## Sr2HfSnO6 (I4/m, #87), -0.5% (001) biaxial strain
PBEsol results
atomic volume: 13 Å³/atom

## Sb4O5S5 (P-1, #2)
SevenNet-0 (machine-learned potential) results
atomic volume: 23 Å³/atom

## InGa7Se8 (P3m1), -4.5% biaxial strain in the (0001) plane
PBE+D3(BJ) results
atomic volume: 23 Å³/atom

## zinc-blende aluminum monophosphide (F-43m, #216), +0.8% (001) biaxial strain
PET-OMat-S (machine-learned potential) results
atomic volume: 21 Å³/atom

## Ge9Si7 (P3m1, #156), +1% (10-10) biaxial strain
Tersoff (force field) results
atomic volume: 22 Å³/atom

## CoPd (P-6m2, #187)
PBEsol results
atomic volume: 13 Å³/atom

## PrHfCo5 (P63/mmc, #194)
PBE results
atomic volume: 15 Å³/atom

## RuCo3Si8 (R-3m, #166), under 7.5 GPa
PET-OMAD-S (machine-learned potential) results
atomic volume: 13 Å³/atom

## In3AuSn (Cm, #8), -1.2% (001) biaxial strain
PBEsol results
atomic volume: 24 Å³/atom

## ZrTi3O8 (Immm, #71)
GFN1-xTB (tight binding) results
atomic volume: 10 Å³/atom

## Fe3MnPtNi (P4mm, #99)
PBEsol results
remark: doubtful
atomic volume: 12 Å³/atom

## CoAg (P2/m, #10)
PBEsol results
atomic volume: 14 Å³/atom

## WCoSi (Pnma, #62)
PBEsol results
atomic volume: 12 Å³/atom

## wurtzite boron nitride
PBEsol results
atomic volume: 6 Å³/atom
expt.: BN (F-43m): volume = 5.91 Å³/atom (diffraction)

## Mg2AsO5 (Pnnm, #58), ε_[010] = -3%, uniaxial
PBEsol results
atomic volume: 13 Å³/atom

## SnSi3Ge4 (Pmm2)
MACE-MPA-0 (machine-learned potential) results
atomic volume: 23 Å³/atom

## NaLiSn4As4 (P2/m, #10), -0.8% (001) biaxial strain
PET-OMAD-S (machine-learned potential) results
atomic volume: 24 Å³/atom

## MoSSe (P63mc, #186), +1.5% (0001) biaxial strain
PET-MAD-S 1.6+D3(BJ) (machine-learned potential) results
atomic volume: 20 Å³/atom

## Li3VO4 (Pmn21), -0.8% uniaxial strain along [010]
SevenNet-0 (machine-learned potential) results
atomic volume: 11 Å³/atom
expt.: unstrained Li3VO4 (Pmn21): volume = 10.65 Å³/atom (diffraction)

## SnZnSSe (P-6m2, #187), under 4 GPa
LDA results
atomic volume: 23 Å³/atom

## In2Al3As4Sb (R3m, #160), ε_[11-20] = +1.6%, uniaxial
PBEsol results
atomic volume: 26 Å³/atom

## ferruccite (NaBF4) (Cmcm)
SevenNet-0+D3(BJ) (machine-learned potential) results
atomic volume: 12 Å³/atom
expt.: volume = 12.11 Å³/atom (diffraction)

## sinoite (disilicon dinitride oxide), under 15 GPa
PBE+D3 results
atomic volume: 10 Å³/atom
expt.: Si2N2O (Cmc21) at ambient pressure: volume = 11.81 Å³/atom (diffraction)

## Ge2SiC (Pmm2), at 5 GPa
GFN1-xTB (tight binding) results
atomic volume: 17 Å³/atom